First-principles data

* Pd$_5$Pt$_2$Co (space group I4/mmm), without spin polarization: BEEF-vdW density of states within about 0.4 eV of the Fermi level 1.911 states/eV per atom
* Zn$_4$AuBa$_5$ (space group P4/mmm), ε_[100] = +1.5%, uniaxial: DFT-HSE06 (remark: doubtful) energy relative to the unstrained cell 0.978 meV/atom
* NbAs (space group I41md): rev-vdW-DF2 volume 17.9 Å³/atom [observed: volume = 17.39 Å³/atom (diffraction)]
* V5Si (space group Cmmm): DFT-r2SCAN density of states within about 0.2 eV of the Fermi level 0.842 states/eV per atom
* Ga$_2$CdSiO$_6$ (space group R3): DFT-r2SCAN (remark: doubtful) hole mass (harmonic mean over directions) 2.137 m_e
* Li2Lu2Pd2SnSi (space group R3m): mTASK hole mass (harmonic mean over directions) 0.180 m_e
* CdLaPS (space group R$\bar{3}$m), +3.6% shear, axes [0001] and [1$\bar{1}$00]: SevenNet-l3i5 (machine-learned potential) energy relative to the unstrained cell 2.296 meV/atom, shear stress 0.834 GPa
* GaCo$_2$Fe (space group Fm$\bar{3}$m), under an applied pressure of 1.5 GPa: DFT-PBEsol volume 11.3 Å³/atom [observed: GaCo2Fe (Fm-3m) at ambient pressure: volume = 11.80 Å³/atom (diffraction)]
* C6H14N4O6 (space group P21/c): PET-MAD-S 1.6+D3(BJ) (machine-learned potential) volume 8.5 Å³/atom [observed: volume = 9.14 Å³/atom (300 K, diffraction)]
* TiZrWSe$_6$ (space group Cm): PBEsol+DMFT largest lasting moment of a d shell in the paramagnet 0.091 μB, largest instantaneous moment of a d shell 1.508 μB, mass enhancement of the quasiparticles 1.031
* Ge$_2$HgS$_2$Te (space group P$\bar{3}$m1): DFT-r2SCAN theoretical band gap 0.00 eV
* MnNaRbF$_5$ (space group Pmmm): SevenNet-l3i5 (machine-learned potential) (remark: without LO-TO splitting) highest zone-center phonon 550 cm-1
* ZnRb$_2$S$_2$ (space group Ibam): DFT-PBEsol electron effective mass 0.27 m_e
* C$_8$H$_6$N$_2$O$_2$Se$_4$ (space group P$\bar{1}$): PBEsol+D3(BJ) (remark: doubtful: it includes the strain energy of another functional's geometry) formation energy -0.07 eV/atom
* HfKCs$_2$OF$_5$ (space group I4mm): DFT-r2SCAN bulk modulus 38 GPa
* CBr$_4$ (space group I$\bar{4}$2m): HSE06+D3 theoretical smallest direct gap 4.279 eV, median energy of the optical transitions 10.58 eV